DFT results

crystal & space group & case & measured & theory & remark & result \\
\hline
Sr$_{2}$Pd$_{2}$Ga & Fdd2 & - & - & r2SCAN meta-GGA & - & formation energy from the elements -0.72 eV atom⁻¹ \\
BaPdRuSiGe & C222 & m/n superlattice, m = 1, n = 1 & - & r2SCAN meta-GGA & - & near-Fermi-level density of states (DOS, window half-width ≈ 0.4 eV) 0.343 states/eV per atom \\
Ca2SiGeO6 & Fm-3m & 1 + 1 superlattice & - & AM05 & - & calculated band gap E$_{g}$ 1.94 eV \\
IrPtAl2 & R-3m & 4 + 4 superlattice & - & PET-MAD-S 1.6 (machine-learned potential) & - & formation energy from the elements -1.00 eV atom⁻¹ \\
Nb2V2CrMoAl2 & Pmn21 & 2 + 2 superlattice & - & DFT (PBEsol) & - & V/N 14.7 Å³ per atom \\
MoWB$_{4}$ & R3m & m/n superlattice, m = 1, n = 1 & - & r2SCAN meta-GGA & - & mass per unit volume 9.774 g cm⁻³; average distance from each atom to its closest neighbor 1.936 angstrom; unit-cell edge length a 3.015 angstrom; unit cell dimension c 20.92 angstrom; mean bond length at the Mo site for 10-fold coordination 2.341 angstrom; mean bond length at the W site for 10-fold coordination 2.340 angstrom \\
BaCa$_{2}$Zn$_{2}$CdIn & R$\bar{3}$m & m/n superlattice, m = 2, n = 2 & - & HSE06 hybrid DFT & - & calculated band gap E$_{g}$ 0.00 eV \\
LaAu4In & F-43m & - & - & r2SCAN meta-GGA & - & V/N 21.2 Å³ per atom \\
CuAgC$_{4}$N$_{6}$ & C2/m & m/n superlattice, m = 1, n = 1 & - & DFT-LDA & doubtful: it includes the strain energy of another functional's geometry & formation energy from the elements 0.31 eV atom⁻¹ \\
HfZrW$_{2}$Si$_{2}$ & Fmm2 & - & - & r2SCAN meta-GGA & - & V/N 16.2 Å³ per atom \\
CaPbCu$_{4}$O$_{6}$ & Pmm2 & m/n superlattice, m = 1, n = 1 & - & SevenNet-l3i5 (machine-learned potential) & - & Debye temperature from elastic constants 266.2 K \\
LiTlBr$_{2}$Cl$_{2}$ & Cm & m/n superlattice, m = 1, n = 1 & - & PET-OMat-S+D3(BJ) (machine-learned potential) & - & formation energy from the elements -1.23 eV atom⁻¹ \\
Sc$_{2}$Ti$_{2}$GaGe & P4mm & m/n superlattice, m = 1, n = 1 & - & rSCAN & - & reflectance (589 nm) 50.43 %; refractive index at a wavelength of 589 nm 3.087; 589 nm extinction coefficient 2.865; refractive index at a wavelength of 193 nm 1.935; 193 nm extinction coefficient 2.316 \\
CeCuSi & P6$_{3}$/mmc & - & net moment = 0.4 μB/atom (roughly, extrapolated to zero field, at 4.2 K, by high-field magnetisation, on a powder) & r2SCAN meta-GGA & - & net magnetic moment μ 0.33 μB per atom \\
Ba2MgCu3Sb4 & P-4m2 & - & - & DFT (PBEsol) & - & V/N 24.1 Å³ per atom \\
Au$_{2}$ZnGeTe$_{4}$ & I$\bar{4}$ & - & - & B3LYP & doubtful: the k-points may have missed a band edge, or a crossing of bands & calculated band gap E$_{g}$ 0.49 eV \\
VMoB$_{3}$ & Amm2 & m/n superlattice, m = 1, n = 1 & - & DFT (PBEsol) & - & V/N 8.7 Å³ per atom \\
Sr$_{2}$CoGe & R3m & - & - & HSE06 hybrid DFT & doubtful: it includes the strain energy of another functional's geometry & formation energy from the elements -0.02 eV atom⁻¹ \\
YCo$_{2}$Si & Cmcm & - & - & r2SCAN meta-GGA & - & near-Fermi-level density of states (DOS, window half-width ≈ 0.4 eV) 0.692 states/eV per atom \\
InGa$_{3}$PNAs$_{2}$ & Pmm2 & m/n superlattice, m = 1, n = 1 & - & DFT (PBEsol) & - & formation energy from the elements -0.15 eV atom⁻¹ \\
Cd$_{2}$SSe$_{4}$Te & C2/m & (2,2) superlattice & - & r2SCAN meta-GGA & - & V/N 24.8 Å³ per atom \\
UCo$_{4}$Sn & F$\bar{4}$3m & - & - & PBEsol+SOC & - & near-Fermi-level density of states (DOS, window half-width ≈ 0.4 eV) 1.434 states/eV per atom \\
CrFeCoRu & Pmm2 & m/n superlattice, m = 4, n = 4 & - & DFT (PBEsol) & doubtful & V/N 11.3 Å³ per atom \\
cubic potassium tantalum oxide & - & - & band gap = 3.6 eV (n-type) & HSE06 hybrid DFT & doubtful: two programs disagree under PBEsol & calculated band gap E$_{g}$ 3.47 eV \\
MnFeIr4Co2 & Pmmm & 2 + 2 superlattice & - & HSE06 hybrid DFT & not the ground state & net magnetic moment μ 1.30 μB per atom \\
SnPbBi$_{2}$O$_{4}$Cl$_{2}$ & Amm2 & - & - & DFT (PBEsol) & - & V/N 18.6 Å³ per atom \\
Bi$_{2}$Se$_{2}$ICl & P3m1 & m/n superlattice, m = 1, n = 1 & - & optPBE-vdW & - & bulk modulus K 20 GPa \\
BaAg$_{2}$Ga & R$\bar{3}$m & - & - & SevenNet-l3i5 (machine-learned potential) & - & V/N 27.2 Å³ per atom \\
Nb$_{2}$B$_{3}$ & Cmcm & - & - & DFT-LDA & doubtful: it includes the strain energy of another functional's geometry & formation energy from the elements -0.83 eV atom⁻¹ \\
SrAg2Al & Cmcm & - & - & PET-OMat-S (machine-learned potential) & - & bulk modulus K 37 GPa \\
CuAlBr4 & I-4 & - & - & DFT (PBEsol) & doubtful & harmonic average of the effective mass of holes over crystal directions 3.231 m0 \\
GeSeS & Pmmn & m/n superlattice, m = 4, n = 4 & - & GW (G0W0 from HSE06) & - & median energy of optical transitions 7.027 eV \\